DFT-r2SCAN run on SrMg3Ge8O20 (No. 6) finished: ⟨d⟩ from the Sr site to its 8 NNs = 2.495 angstrom
PET-OMAD-S (machine-learned potential) run on MgSiO3 post-perovskite (Cmcm), -3% biaxial strain in the (001) plane finished: volume per atom = 7.8 Å3/atom; vs experimental value: unstrained MgSiO3 (Pbca): volume 10.40 Å³/atom (diffraction)
DFT-PBEsol run on CaZrO3 (Amm2) finished: strong optical absorption onset E_onset at 10 μm⁻¹ = 4.657 eV, reflectance (589 nm) = 13.57 %, index of refraction at 589 nm = 2.166, optical constant k at λ = 589 nm = 0.000, index of refraction at 193 nm = 2.287, optical constant k at λ = 193 nm = 1.623; vs experimental value: CaZrO3 (orthorhombic perovskite, Pnma): refractive index 2.05 (at 589 nm, least principal value)
DFT-r2SCAN run on PbMnC2O6 (No. 166) finished: magnetization M = 0.50 μB per atom